First-principles data

- rhombohedral As1 Ba1 Cd1 I1 (R-3m, #166): r2SCAN+rVV10 volume 35.0 Å³ per atom
- Cu(NO3)2·6H2O (P-1): r2SCAN+U+rVV10 volume 8.2 Å³ per atom [measured: volume = 8.55 Å³/atom (93 K, diffraction)]